DFT results

- LuCuO2 (R-3m), +1% equibiaxial strain in (10-10): MACE-MPA-0 (machine-learned potential) volume 14.8 Å³/atom
- CoAg3C6As6 (P-31m): MGGAC (remark: doubtful) mean electron mass 2.64 m_e
- ZrGeO4 (Cmmm), -3% equibiaxial strain in (001): GAM (remark: without LO-TO splitting) top optical phonon 795 cm-1; vs measured: unstrained ZrGeO4 (I41/a): highest zone-centre phonon = 802 cm⁻¹ (powder, Raman spectroscopy)
- V3Mo2 (I4/mmm): HSE06 hybrid DFT volume 13.8 Å³/atom
- Mg3V2O8 (Cmce), +1.5% biaxial strain parallel to (100), zero out-of-plane strain: DFT (PBEsol) energy relative to the unstrained cell 4.285 meV/atom, mean in-plane stress, positive in tension 4.026 GPa
- ordered Ga0.5Al0.5As0.5Sb0.5 (Pmc21): MS2 (remark: doubtful: it includes the strain energy of another functional's geometry) energy of formation -0.29 eV/atom
- CuGaS2 (R-3m): DFT-LDA computed band gap 0.47 eV; vs measured: CuGaS2 (phase not stated): band gap = 2.53 eV (298 K, direct)
- TaNbTi (Imma), at the lattice parameters of TaNbMn: DFT (PBEsol) mean distance to the nearest neighbour 2.637 Å, mean distance from the Ti site to its 12 nearest neighbours 2.764 Å
- Zr3Mg (Pmmm): HSE06 hybrid DFT density of states within about 0.2 eV of the Fermi level 0.682 states/eV per atom, shear modulus (Hill average) 36.64 GPa, Young's modulus (Hill average) 93.70 GPa, Poisson's ratio (Hill average) 0.279, longitudinal speed of sound in a polycrystal 4.714 km/s, transverse speed of sound in a polycrystal 2.612 km/s
- HgZnSeTe (R3m): r2SCAN meta-GGA volume 29.0 Å³/atom
- ordered Ba0.5Sr0.5CaOSe (P3m1), at the lattice parameters of BaSrCa2O2S2: DFT-LDA computed band gap 2.78 eV
- W4CuGa (I422): MS2 (remark: doubtful: it includes the strain energy of another functional's geometry) energy of formation 0.27 eV/atom
- InBPSb (R3m): r2SCAN meta-GGA energy of formation 0.18 eV/atom
- ordered Sn0.25Si0.25Ge0.5 (P3m1), +1% equibiaxial strain in (0001): GFN1-xTB (tight binding) volume 25.9 Å³/atom
- VPdS2 (P-6m2): DFT (PBEsol) energy of formation -0.83 eV/atom
- wurtzite ZnO (P63mc), +1.6% biaxial strain in the (10-10) plane, other dimensions held: HSE06 hybrid DFT computed band gap 2.23 eV; vs measured: unstrained ZnO (P63mc): band gap = 3.2 eV (300 K)
- LaNiO2 (P4/mmm), -2.4% biaxial strain in the (001) plane: HSE06 hybrid DFT density of states within about 0.2 eV of the Fermi level 0.079 states/eV per atom, spin polarisation near the Fermi level 65.16 %, largest spin moment on one atom 0.966 μB
- RhCo2Sn (P4/mmm): HSE06 hybrid DFT net moment 0.89 μB/atom
- LiSrP (P4/nmm): SOGGA (remark: without LO-TO splitting) top optical phonon 420 cm-1
- L12 MnNi3 (Pm-3m): HSE06 hybrid DFT computed band gap 0.00 eV; vs measured: band gap = 0 eV (ordered fcc, metallic, no gap)
- MoNiAl2 (Fm-3m): BEEF-vdW bulk modulus 155 GPa
- GaInNAs (Pmn21), -3% equibiaxial strain in (001): r²SCAN+SOC density of states within about 0.2 eV of the Fermi level 0.021 states/eV per atom, energy relative to the unstrained cell 14.81 meV/atom, mean in-plane stress, positive in tension -4.353 GPa
- CsAgMgTe2 (I-4m2), -1.5% uniaxial strain along [100]: PBEsol+D3 energy relative to the unstrained cell 1.004 meV/atom, uniaxial stress, positive in tension -0.709 GPa
- GaAl4N2As3 (I-4m2): PET-OMat-S (machine-learned potential) volume 17.3 Å³/atom
- Nb4CN3 (Fmm2): optB86b-vdW (remark: doubtful: it includes the strain energy of another functional's geometry) energy of mixing from NbN and NbC in the P-6m2 structure -29.48 meV/atom
- FrCs2I2Br (Cm): DFT (PBEsol) (remark: without LO-TO splitting) top optical phonon 80 cm-1
- ordered Mg0.2Cd0.4Zn0.4S (Imm2): r2SCAN meta-GGA mean electron mass 0.21 m_e
- LuZr2N3 (I4/mmm): DFT (PBEsol) density of states within about 0.2 eV of the Fermi level 0.260 states/eV per atom, shear modulus (Hill average) 167.4 GPa, Young's modulus (Hill average) 408.2 GPa, elastic constant C11 450.8 GPa, elastic constant C12 177.5 GPa, elastic constant C13 102.3 GPa
- ZrAuGe2 (P4/mmm): LAK density of states within about 0.2 eV of the Fermi level 0.381 states/eV per atom
- Sc2OSeF2 (R-3m): DFT (PBEsol) (remark: without LO-TO splitting) top optical phonon 601 cm-1
- ordered Sr0.5Ca0.5AlSiO4F (C2), -1.5% equibiaxial strain in (010): r2SCAN meta-GGA longest distance from Sr to its first shell of neighbours 2.613 Å, strain normal to the (010) plane 0.732 %
- Ca2SrSn2O7 (I4/mmm): AM05 mean electron mass 0.35 m_e